Q: What does GGA-PBE give for PdNiGe (#156) (+1.6% biaxial strain in the (0001) plane)?
A: The lattice parameter along the a axis is 4.133 Å, the c lattice constant is 5.745 Å, the density ρ is 9.291 g cm⁻³, the average nearest-neighbor distance is 2.456 Å, the minimum distance from Pd to its nearest neighbors is 2.444 Å and the largest Pd–ligand distance in the first coordination shell is 3.137 Å.
Measurements on unstrained PdNiGe (PbFCl type, P4/nmm) find a density of 9.74 g/cm³ (X-ray density, X-ray diffraction).

Task: estimate the GGA-PBE result for Ti₄CN₃ (#12) (-1% biaxial strain in the (010) plane).
Answer: lattice parameter along the a axis 9.919 Å, unit-cell edge length b 3.033 Å, c lattice constant 5.173 Å, density ρ 5.319 g cm⁻³, average nearest-neighbor distance 2.108 Å and minimum distance from Ti to its nearest neighbors 2.100 Å

Task: estimate the GGA-PBE result for Pt₂In₃Ga (#115) (at 1.5 GPa).
Answer: lattice parameter along the a axis 4.466 Å, c lattice constant 6.361 Å, density ρ 10.53 g cm⁻³, average nearest-neighbor distance 2.727 Å, minimum distance from Pt to its nearest neighbors 2.696 Å and largest Pt–ligand distance in the first coordination shell 2.788 Å

Task: estimate the GGA-PBEsol result for Ge₅Si (#10).
Answer: lattice parameter along the a axis 6.906 Å, unit-cell edge length b 3.990 Å, c lattice constant 9.769 Å, density ρ 4.827 g cm⁻³, average nearest-neighbor distance 2.426 Å and conventional unit cell angle β 90.02 degrees

Q: What does GGA-PBE give for MnFe₂Ni₃ (#51) (-1.5% uniaxial strain along [001])?
A: The lattice parameter along the a axis is 5.115 Å, the unit-cell edge length b is 2.571 Å, the c lattice constant is 10.56 Å, the density ρ is 8.195 g cm⁻³, the average nearest-neighbor distance is 2.521 Å and the minimum distance from Mn to its nearest neighbors is 2.535 Å.

Task: estimate the GGA-PBEsol result for ZnO (+1.5% uniaxial strain along [0001]).
Answer: lattice parameter along the a axis 3.216 Å, c lattice constant 5.295 Å, density ρ 5.699 g cm⁻³, average nearest-neighbor distance 1.973 Å, minimum distance from Zn to its nearest neighbors 1.973 Å and largest Zn–ligand distance in the first coordination shell 1.980 Å
Measurements on unstrained ZnO (P63mc) find a = 3.24, c = 5.18 Å (298 K). Measurements on unstrained ZnO (hexagonal (6mm), P63mc) find a density of 5.68 g/cm³ (single crystal).

Q: What does PBE+U give for EuPdPb (#62)?
A: The lattice parameter along the a axis is 7.658 Å, the unit-cell edge length b is 4.822 Å and the c lattice constant is 8.493 Å.
In experiments on EuPdPb (Pnma), a = 7.524, b = 4.76, c = 8.268 Å (Guinier powder X-ray diffraction, on the paper's own axes).

Q: What does GGA-PBEsol give for orthorhombic TiNiSi (Pnma) (-0.5% biaxial strain in the (010) plane)?
A: The lattice parameter along the a axis is 6.062 Å, the unit-cell edge length b is 3.644 Å, the c lattice constant is 6.918 Å, the density ρ is 5.853 g cm⁻³, the average nearest-neighbor distance is 2.374 Å and the minimum distance from Si to its nearest neighbors is 2.282 Å.
Experimentally, TiNiSi (Pnma) has a = 6.139 Å (powder, Guinier X-ray diffraction, on the paper's own axes).